Computed values

r2SCAN+rVV10 run on CuSn2As3 (Cc) finished: shear modulus = 33 GPa, Young's modulus = 84 GPa
r2SCAN+rVV10 run on ScInTe3 (R3m) finished: net magnetic moment = 0.00 μB/atom
G0W0 with spin-orbit coupling run on trigonal YOF finished: calculated band gap = 7.62 eV; vs experimental value: band gap 7.2 eV (powder)
r²SCAN run on monoclinic N4 Sc4 Zr1 (No. 12) finished: formation energy = -1.93 eV/atom
r²SCAN run on tetragonal Fe4 Mg1 (No. 87) finished: volume = 13.1 Å³/atom
HSE run on monoclinic Br2 Cl1 Si1 (No. 12) finished: calculated band gap = 5.52 eV
r2SCAN+rVV10 run on cubic Cu1 Se8 Ti4 (No. 216) finished: shear modulus = 28 GPa, Young's modulus = 74 GPa
r2SCAN+U run on monoclinic Al2 O7 V2 (No. 15) (remark: the magnetic order is undecided) finished: largest atomic moment = 0.77 μB, magnetisation = 0.19 T, lead of parallel spins over the best other order = 0.0 meV per magnetic atom
r2SCANh run on orthorhombic O8 Sr2 Ti3 (No. 35) (remark: without LO-TO splitting) finished: highest zone-center phonon frequency = 793 cm-1
r²SCAN run on orthorhombic B4 Ti1 Y1 (No. 65) finished: density = 4.70 g/cm³, energy above competing phases = 121 meV/atom, cohesive energy = 6.35 eV/atom, states at Fermi level = 0.35 per eV per atom
r2SCAN+rVV10, for the best-conducting or the mean polarisation run on monoclinic Bi5 S7 (No. 12) finished: energy of the lowest plasmon for the best-conducting or the mean polarisation = 1.32 eV
r2SCAN+rVV10 run on Al6C3N2 (R-3m) finished: density = 3.05 g/cm³, energy above competing phases = 102 meV/atom, cohesive energy = 5.67 eV/atom; vs experimental value: density 3.04 g/cm³